Experimentally, Cu2O (Pn-3m) has a highest zone-centre phonon of 605 cm⁻¹ (cuprite, single crystal, infrared reflectance with Kramers-Kronig transformation). Cu2O in Pn-3m was studied in PET-OMat-S (machine-learned potential) (remark: without LO-TO splitting), where its maximum zone-center phonon frequency (no LO-TO splitting) equals 618 1/cm.